{"compound": "LaB3O6", "space_group": "C2, no. 5", "measured": "LaB3O6 (C2/c): volume = 10.53 Å³/atom (diffraction)", "method": "MACE-MPA-0 (machine-learned potential)", "mean atomic volume [Å³/atom]": 12.3}
{"compound": "AgCNS", "space_group": "P6_3mc, no. 186", "measured": "AgCNS (C2/c): band gap = 3.4 eV (powder, nanostructure, diffuse reflectance)", "method": "GGA-PBE", "theoretical VBM–CBM gap [eV]": 2.22}
{"compound": "gallium aluminum phosphide GaAl2P3", "space_group": "I-4m2, no. 119", "system": "on the lattice of GaAl2As3", "method": "HSE06@PBE", "theoretical minimum direct band gap [eV]": 2.356}
{"compound": "SmSbTe", "space_group": "P4/nmm", "method": "GGA-PBE", "N(E) within ~0.2 eV of EF [states/eV per atom]": 2.474, "near-EF spin polarization [%]": 78.61, "largest local spin magnetic moment μ_spin [μ_B]": 5.325}
{"compound": "strontium manganese bismuth oxide SrMn2BiO6", "space_group": "I4mm, no. 107", "system": "-3.6% uniaxial strain along [100]", "method": "GGA-PBEsol", "mean atomic volume [Å³/atom]": 11.2}
{"compound": "Cu4As2S", "space_group": "P4/mmm, no. 123", "method": "PET-OMat-S (machine-learned potential)", "formation energy from the elements [eV atom⁻¹]": 0.23}
{"compound": "body-centered cubic Na", "measured": "C44 = 4.19 GPa (single crystal, 299 K, adiabatic), Poisson's ratio = 0.32 (polycrystal)", "method": "DFT-LDA", "elastic stiffness coefficient c44 [GPa]": 7.02, "polycrystalline Poisson's ratio ν (Hill average)": 0.352}
{"compound": "BiSbSe3", "system": "2D sheet, +2% biaxial strain in its plane", "method": "HSE", "theoretical VBM–CBM gap [eV]": 0.98}
{"compound": "monoclinic NiP2", "system": "-0.8% biaxial strain in the (100) plane", "method": "MACE-MPA-0+D3(BJ) (machine-learned potential)", "lowest optical phonon frequency at Γ (imaginary shown as negative) [cm^-1]": 166.7}
{"compound": "Ga2CS", "space_group": "R3m, no. 160", "system": "+1% uniaxial strain along [0001]", "method": "HSE06@PBE", "theoretical VBM–CBM gap [eV]": 1.78}
{"compound": "GaB4N5", "space_group": "R3m, no. 160", "method": "optB88-vdW", "mean atomic volume [Å³/atom]": 7.1}
{"compound": "Ge2SbScTe5", "space_group": "P3m1", "system": "on the lattice of Ge2SbGaTe5", "method": "rSCAN", "theoretical VBM–CBM gap [eV]": 0.24}
{"compound": "Sb4O3S3", "space_group": "C2, no. 5", "method": "PBE+D3", "remark": "doubtful", "effective mass of electrons [m₀]": 0.52}
{"compound": "titanium chromium nitride TiCrN", "space_group": "P3m1, no. 156", "system": "on the lattice of TiWN", "method": "r²SCAN", "remark": "doubtful", "N(E) within ~0.2 eV of EF [states/eV per atom]": 0.482, "Fermi velocity averaged over the Fermi surface [10⁵ m/s]": 3.256}
{"compound": "Al3NP2", "space_group": "P3m1, no. 156", "method": "r²SCAN", "remark": "without LO-TO splitting", "ω_max(Γ) [cm^-1]": 691}
{"compound": "LiHgB2C2", "space_group": "P-3m1, no. 164", "system": "at 4 GPa", "method": "PBE+D4", "mean atomic volume [Å³/atom]": 9.9}